{"formula": "stannite-type CuMn2InSe4", "sg": "I-42m", "case": "-0.75% biaxial strain in the (001) plane", "xc": "SevenNet-0 (machine-learned potential)", "average volume per atom [Å^3/atom]": 25.5}
{"formula": "ordered Cs0.5Rb0.5InBr3", "sg": "Cm", "xc": "optB86b-vdW", "remark": "doubtful: it includes the strain energy of another functional's geometry", "formation enthalpy [eV per atom]": -1.44}
{"formula": "hexagonal FeGe", "sg": "P6/mmm", "case": "-1.5% biaxial strain in the (10-10) plane", "xc": "r²SCAN", "c lattice constant [Å]": 4.048, "density ρ [g/cm³]": 7.397, "average distance from each atom to its closest neighbor [Å]": 2.463, "minimum distance from Ge to its nearest neighbors [Å]": 2.456, "distance from Ge to its farthest first-shell neighbor [Å]": 2.498, "strain along the (10-10) plane normal [%]": 0.775, "observed": "FeGe (B35 (CoSn-type) kagome, P6/mmm): a = 4.993, c = 4.053 Å (single crystal, 270 K, synchrotron single-crystal XRD)"}
{"formula": "Ba4Zn3AgGe4", "sg": "I-42m", "xc": "PET-OMat-S (machine-learned potential)", "elastic tensor component C44 [GPa]": 13.81, "Poisson's ratio (Voigt–Reuss–Hill average)": 0.267, "vL (polycrystal) [km/s]": 3.185, "isotropic aggregate VS [km/s]": 1.795, "Debye temperature (elastic) [K]": 196.6}
{"formula": "BaSrPtO3", "sg": "C2/m", "xc": "r²SCAN", "unit-cell edge length a [Å]": 13.58, "unit-cell edge length b [Å]": 4.006, "c lattice constant [Å]": 7.555, "density ρ [g/cm³]": 7.875, "average distance from each atom to its closest neighbor [Å]": 2.210, "conventional unit cell angle β [degrees]": 106.1}
{"formula": "ordered Hg0.25Mg0.75Se0.75Te0.25", "sg": "P3m1", "case": "+2.4% biaxial strain parallel to (11-20), zero out-of-plane strain", "xc": "r²SCAN", "lowest Γ-point phonon frequency excluding acoustic modes (imaginary reported as negative) [cm⁻¹]": 26.32}
{"formula": "GaVO4 (gallium vanadate)", "sg": "Cmcm", "xc": "r2SCAN+D3(BJ)-ATM", "calculated Eg [eV]": 3.58}
{"formula": "Cd2InPN4", "sg": "Pmn21", "xc": "PET-OMat-S (machine-learned potential)", "bulk modulus B [GPa]": 131}